DFT (PBEsol) run on Ag2GaSnSr (I4mm, no. 107) finished: volume = 23.0 Å³ per atom
LAK run on ordered In0.5Ga0.5N (R-3m, no. 166), under biaxial strain of +0.8% in the (10-10) plane finished: volume = 11.4 Å³ per atom
PET-OMat-S (machine-learned potential) run on ordered Mg0.5Cd0.5Te (R3m, no. 160) finished: volume = 35.4 Å³ per atom
DFT (PBEsol) run on Al9SrY2 (R-3m, no. 166) finished: volume = 19.9 Å³ per atom
r²SCAN+rVV10 run on ordered PbHg0.5Zn0.5Te2 (Pmm2, no. 25) (remark: doubtful: it relaxed to a cell whose proportions differ from the given one's by over 8%) finished: volume = 37.0 Å³ per atom
HSE06+D3(BJ) run on Bi2S2Se (R-3m, no. 166), uniaxially strained by -0.8% along [1-100] finished: volume = 25.6 Å³ per atom
DFT (PBEsol) run on AgCu6Ge (P-6m2) finished: volume = 12.4 Å³ per atom
DFT (r2SCAN) run on CaZn4Se4Te (Imm2) finished: volume = 26.1 Å³ per atom
DFT (LDA) run on AsMgPPb (I212121, no. 24) finished: volume = 26.5 Å³ per atom
DFT (PBEsol) run on Ta3W2 (I4/mmm) finished: volume = 16.7 Å³ per atom
MACE-MPA-0 (machine-learned potential) run on CdLaMg4 (P4/mmm, no. 123) finished: volume = 25.5 Å³ per atom
SevenNet-l3i5 (machine-learned potential) run on CMn8N (Fm-3m, no. 225) finished: volume = 10.9 Å³ per atom
DFT (LDA) run on As2In5NP2 (R3m, no. 160), under 1 GPa pressure finished: volume = 23.6 Å³ per atom
PET-OMAD-S+D3(BJ) (machine-learned potential) run on C5Si4Ti (I-4, no. 82) finished: volume = 10.7 Å³ per atom
optB88-vdW run on AuSbSr (P-6m2, no. 187) finished: volume = 28.9 Å³ per atom [experiment: AuSbSr (P63/mmc): volume 27.40 Å³/atom (diffraction)]
DFT (LDA) run on Si2Sn (I-4m2, no. 119), under 4 GPa pressure finished: volume = 23.1 Å³ per atom
r²SCAN+SOC run on PtSeTe (Pmn21, no. 31) finished: volume = 23.5 Å³ per atom
SevenNet-0 (machine-learned potential) run on BiGe2SbSe5 (Cm, no. 8), uniaxially strained by -0.5% along [100] finished: volume = 28.1 Å³ per atom
DFT (LDA) run on Sr3Au2Mg2P4 (P-3m1) finished: volume = 22.0 Å³ per atom
DFT (r2SCAN) run on ordered Ge0.7Si0.3 (R3m, no. 160), under biaxial strain of +2.4% in the (11-20) plane finished: volume = 22.8 Å³ per atom
DFT (LDA) run on KNbO2 (R3m, no. 160) finished: volume = 12.0 Å³ per atom
DFT (LDA) run on CdIrZn2 (I-4m2) finished: volume = 14.3 Å³ per atom
PET-OMat-S (machine-learned potential) run on HfNb2O8Sr (P-3m1, no. 164) finished: volume = 17.6 Å³ per atom
DFT (r2SCAN) run on KTl2TaO4 (Cm), -1% biaxial strain in the (001) plane finished: volume = 20.9 Å³ per atom